When a (001)-oriented surface of m-zirconia (film thickness 5.2 Å) is calculated with DFT-LDA, the ionization energy is 7.5 eV.
We ran DFT (PBE) on a (110)-oriented surface of zincblende aluminum phosphide (film thickness 9.7 Å) and found that its ionization energy is 5.7 eV.
When a (100)-oriented surface of N$_{2}$SnSr (P4/nmm) (film thickness 8.0 Å) is calculated with HSE03, the ionization energy is 4.2 eV.
When a (10$\bar{1}$0)-oriented surface of Mg$_{5}$O$_{6}$Zn (P31m) (film thickness 9.9 Å) is calculated with DFT (PBE), the ionization energy is 5.6 eV.
We ran HSE06@PBE on a (111)-oriented surface of antifluorite rubidium selenide (film thickness 13.8 Å) and found that its ionization energy is 3.7 eV.
When a (11$\bar{2}$0)-oriented film of Cd$_{2}$ClP (about 9 Å thick, orientation given in the ordered crystal's axes, with arsenic in place of the outermost phosphorus) is calculated with DFT (PBEsol), the ionization energy is 5.2 eV.
We ran DFT (PBE) on the (100) surface of BaHfTe3 (Pnma) (8.0 Å film) and found that its ionization energy is 5.4 eV.
We ran DFT (r2SCAN) on a (010)-oriented film of InN$_{3}$ScY (about 7 Å thick, orientation given in the ordered crystal's axes, with gallium in place of the outermost yttrium) and found that its ionization energy is 4.8 eV.
When a (100)-oriented surface of strontium gallium tantalate (I4/m) (film thickness 8.3 Å) is calculated with DFT (r2SCAN), the ionization energy is 6.1 eV.
When a (010)-oriented surface of O$_{4}$SiSn (Cmmm) (film thickness 16.1 Å) is calculated with HSE06@PBE, the ionization energy is 8.4 eV.
We ran DFT (PBEsol) on a (11$\bar{2}$0)-oriented surface of CdClHO (P6$_{3}$mc) (film thickness 9.1 Å) and found that its ionization energy is 7.0 eV.
When a 2D sheet of gallium(II) sulfide (R$\bar{3}$m) (2L) is calculated with PBE+D3(BJ), the ionization energy is 5.9 eV. Experiment gives GaS (P63/mmc) an ionisation energy of 6.5 eV (ultraviolet photoemission in ultrahigh vacuum).
When a (110)-oriented surface of zirconium silicate (F$\bar{4}$3m) (film thickness 5.8 Å) is calculated with DFT (PBEsol), the ionization energy is 5.4 eV.
We ran DFT (PBE) on the (110) surface of AlTaO4 (C2/m) (7.2 Å film) and found that its ionization energy is 7.2 eV.
When a 2D sheet of 2H-tungsten ditelluride (2L) is calculated with optB88-vdW, the ionization energy is 4.7 eV.
We ran DFT (PBEsol) on a (11$\bar{2}$0)-oriented surface of Cd$_{2}$Sb$_{2}$Sr (P$\bar{3}$m1) (film thickness 9.6 Å) and found that its ionization energy is 3.9 eV.
We ran PBE+D3 on a 2D sheet of SSb$_{2}$Te$_{2}$ (R3m) (2L) (remark: doubtful) and found that its ionization energy is 4.2 eV.
When a (010)-oriented surface of Al$_{3}$AsP$_{2}$ (Imm2) (film thickness 17.6 Å) is calculated with PBE+D3, the ionization energy is 5.5 eV.
When the (110) surface of ZrTiO4 (C2/m) (3.7 Å film) is calculated with r²SCAN+D3(BJ), the ionization energy is 7.7 eV.
We ran PBE0@PBE on a (11$\bar{2}$0)-oriented surface of zinc silicon nitride (P3m1) (film thickness 4.6 Å) and found that its ionization energy is 7.0 eV.
When the (11-20) surface of Sn2GeSi (P3m1) (4.3 Å film, hydrogen-capped) is calculated with DFT-LDA, the ionization energy is 5.4 eV.
When a (11$\bar{2}$0)-oriented surface of CFKO$_{3}$Sr (P$\bar{6}$m2) (film thickness 7.8 Å) is calculated with DFT (PBEsol), the ionization energy is 5.5 eV.
When a (110)-oriented surface of rutile titanium dioxide (P4$_{2}$/mnm) (film thickness 13.0 Å) is calculated with DFT (PBEsol), the ionization energy is 7.4 eV. In experiments on it, the ionisation energy is 7.67 eV (single crystal, (110) face, UPS work function plus XPS valence-band edge).
We ran WC on the (11-20) surface of Si2CGe (R3m) (3.5 Å film) and found that its ionization energy is 4.8 eV.
When a (110)-oriented surface of zincblende copper(I) chloride (film thickness 13.1 Å) is calculated with DFT (PBE), the ionization energy is 5.2 eV.
We ran rev-vdW-DF2 on a 2D sheet of BrIPb (P3m1) (3L) (remark: doubtful) and found that its ionization energy is 6.3 eV.
When the (001) surface of CaC2 (I4/mmm) (12.7 Å film) is calculated with DFT (r2SCAN), the ionization energy is 6.3 eV.
When a (11$\bar{2}$0)-oriented surface of AsBrZn$_{2}$ (R3m) (film thickness 6.1 Å) is calculated with r²SCAN+rVV10, the ionization energy is 5.7 eV.
We ran DFT-LDA on a 2D sheet of orthorhombic tin selenide (Pnma) (4L) and found that its ionization energy is 4.6 eV. In experiments on SnSe (orthorhombic (GeS-type, Pnma)), the ionisation energy is 4.92 eV ((100) face, XPS secondary cut-off).
We ran DFT (PBEsol) on the (11-20) surface of CaCN2 (R-3m) (7.4 Å film) and found that its ionization energy is 4.6 eV.
We ran DFT (PBEsol) on a (010)-oriented surface of GeSnTe$_{2}$ (Cm) (film thickness 6.4 Å) and found that its ionization energy is 4.5 eV.
We ran PBE+D3(BJ) on a (110)-oriented surface of cubic indium phosphide (F$\bar{4}$3m) (film thickness 12.6 Å) and found that its ionization energy is 5.2 eV. As measured, it has an ionisation energy of 5.85 eV ((110) face, photoemission).